First-principles data

At the DFT (PBEsol) level, magnesium osmium hydride (Mg2OsH6) (space group Fm-3m) (under biaxial strain of +2% in the (111) plane) (remark: without LO-TO splitting) shows an ω_max(Γ) of 2079 cm^-1.

At the DFT (PBEsol) level, zirconium titanium oxide (ZrTiO4) (space group Pmn21) (+2% (001) biaxial strain, out-of-plane dimension fixed) shows a nearest-neighbor distance averaged over all atoms of 1.909 angstrom, a distance from oxygen to the closest atom in its first coordination shell of 1.813 angstrom and a maximum first-shell O–neighbour separation r_max of 2.098 angstrom.

At the DFT (PBE) level, Ge2SeSO6 (space group Pm) shows a volume per atom of 16.6 Å3/atom.

At the r2SCAN meta-GGA level, iron scandium oxide (FeScO3) (space group R32) (in the unit cell of FeAlO3) shows a calculated bandgap of 0.30 eV.

At the DFT (PBEsol) level, In4GaSb3N2 (space group Imm2) shows a volume per atom of 23.9 Å3/atom.

At the vdW-DF level, RbYCdN2 (space group P222) (-1.2% biaxial strain in the (100) plane) shows a calculated E_g^dir of 0.500 eV.

At the PBE0@PBE level, a sheet of BiSbSe3 shows a calculated bandgap of 1.63 eV.

According to MACE-MPA-0 (machine-learned potential), CuAl (space group Pm-3m) (remark: without LO-TO splitting) has an ω_max(Γ) of 224 cm^-1.

According to GFN1-xTB (tight binding), a 2D sheet of zirconium titanium tin sulfide (ZrTi2SnS8) (in-plane ε_xx = ε_yy = +2%) has a strain-induced change in total energy of 5.716 meV atom⁻¹ and a mean normal membrane stress (tension positive) of 1.233 N/m.

According to PET-MAD-S 1.6+D3(BJ) (machine-learned potential), In4SeS3 (space group P3m1) has a bulk elastic modulus of 32 GPa.

At the PW91 level, PdPtSbBi (space group P3m1) shows a mean density of states in a window of roughly ±0.2 eV centred on E_F of 0.554 states/eV per atom and a mean Fermi velocity ⟨v_F⟩ of 7.021 10⁵ m/s.

According to PET-OMat-S (machine-learned potential), B2 NiMn (space group Pm-3m) (under biaxial strain of +1% in the (001) plane) has a lowest zone-centre optic mode frequency (negative when imaginary) of 238.3 cm^-1.

According to HSE06 hybrid DFT, BiPSe4 (space group Cmcm) has a calculated E_g^dir of 1.167 eV.

According to HSEsol, zirconium oxide (Zr8O13) (space group R-3) has a calculated bandgap of 1.22 eV.

According to DFT (PBEsol), RbLaTiO4 (space group I4mm) (on the lattice of KLaTiO4) has a nearest-neighbor distance averaged over all atoms of 2.103 angstrom and a ⟨d_NN⟩ (Rb site, 9-fold coordination) of 2.736 angstrom.

In experiments on TiO2 (P42/mnm), the volume is 10.38 Å³/atom (diffraction). According to GFN1-xTB (tight binding), TiO2(B) (space group C2/m) has a volume per atom of 10.6 Å3/atom.